Calculated properties

We ran GW (G0W0@PBE) on GaP (-1% biaxial strain in the (110) plane) and found that its theoretical bandgap is 1.9 eV. Measurements on unstrained GaP (F-43m) find a band gap of 2.26 eV (approximate). We ran DFT-PBEsol on tetragonal YAlN2 in P4/mmm (remark: without LO-TO splitting) and found that its highest optical phonon frequency at Γ is 610 cm⁻¹. When Li2AuGa in F-43m is calculated with rSCAN, the atomic volume is 15 A^3/atom. When Li2AuGa (F-43m) is measured, the volume is 14.81 Å³/atom (diffraction). We ran DFT-PBE on hexagonal MoZrN2 in P-6m2 (on the lattice of HfZrN2) and found that its nearest-neighbor distance averaged over all atoms is 2.265 Å and its average of the 6 shortest interatomic distances from the Mo site is 2.243 Å. We ran PET-OMAD-S (machine-learned potential) on trigonal Sn2GeS3 in P-3m1 and found that its Voigt–Reuss–Hill shear modulus is 28.91 GPa, its E_VRH is 75.20 GPa, its C11 is 98.95 GPa, its C12 is 32.36 GPa, its C13 is 54.00 GPa and its C33 is 87.89 GPa. When tetragonal Pb4ZnSe5 in I4/mmm is calculated with GFN1-xTB (tight binding), the softest optical mode frequency at q = 0 (negative if unstable) is 22.22 cm⁻¹. When tetragonal SnAlAsSe in P4/mmm is calculated with DFT-PBEsol, the theoretical bandgap is 0.0 eV. When trigonal GeSi2 in P-3m1 (+2.4% uniaxial strain along [1-100], other dimensions held) is calculated with HSE06@PBE (remark: doubtful: the k-points may have missed a band edge, or a crossing of bands), the theoretical bandgap is 1.1 eV.